With PET-OMAD-S+D3(BJ) (machine-learned potential), we obtain for monoclinic Cd₂Mg₂SeTe₃ (Cm) (+0.8% [001] uniaxial strain) a cell volume per atom of 30.9 Å³ per atom.
With DFT (LDA), we obtain for rhombohedral AlGaIn₂As₄ (R3m) a cell volume per atom of 24.9 Å³ per atom.
With MACE-MPA-0 (machine-learned potential), we obtain for rhombohedral FeNi (R3̄m) (ε_biax = -1.6% in the (0001) plane) a cell volume per atom of 11.2 Å³ per atom. Experimentally, unstrained FeNi (P4/mmm) has a volume of 11.49 Å³/atom (diffraction).
Calculations on tetragonal ordered GaTe₀.₅S₀.₅ (P4/mmm) (under 1 GPa) with DFT (PBEsol) yield a cell volume per atom of 20.9 Å³ per atom.
Calculations on delta′-niobium nitride (P6₃/mmc) with MACE-MPA-0 (machine-learned potential) yield a cell volume per atom of 10.9 Å³ per atom. Experimentally, it has a volume of 10.55 Å³/atom (diffraction).
Calculations on tetragonal Cd₃SeTe₂ (I4̄m2) (under 3 GPa) with MACE-MPA-0+D3(BJ) (machine-learned potential) yield a cell volume per atom of 30.9 Å³ per atom.
Calculations on MgLiSn (F-43m) with DFT (LDA) yield a cell volume per atom of 21.0 Å³ per atom.
Calculations on rock-salt LiCl (Fm-3m) (+2% biaxial strain in the (001) plane) with DFT (r2SCAN) (remark: doubtful) yield a cell volume per atom of 16.8 Å³ per atom. When unstrained LiCl (Fm-3m) is measured, the volume is 17.00 Å³/atom (diffraction).
With DFT (PBE), we obtain for Co3Ni3Cd2C2 (Pmmm) a cell volume per atom of 11.3 Å³ per atom.
With DFT (LDA), we obtain for orthorhombic CuGe₃Te₄ (Cmmm) (-0.8% [001] uniaxial strain) a cell volume per atom of 23.5 Å³ per atom.
Calculations on rhombohedral SnCuF₆ (R3̄) (+2% [0001] uniaxial strain) with PET-OMat-S (machine-learned potential) yield a cell volume per atom of 14.0 Å³ per atom. Experiment gives unstrained SnCuF6 (R-3) a volume of 13.12 Å³/atom (diffraction).
With SevenNet-0 (machine-learned potential), we obtain for orthorhombic GaCuSSe (I2₁2₁2₁) a cell volume per atom of 20.7 Å³ per atom.